* KLiBe2As2 (space group P-3m1, No. 164): HSE12s theoretical smallest valence-to-conduction band gap at the same k-point 2.268 eV
* Hf2SSe3 (space group P-1, No. 2): hybrid DFT (HSE06) theoretical smallest valence-to-conduction band gap at the same k-point 1.191 eV; vs experiment: Hf2SSe3 (alloy, P-3m1): band gap = 1.35 eV (300 K, optical absorption edge)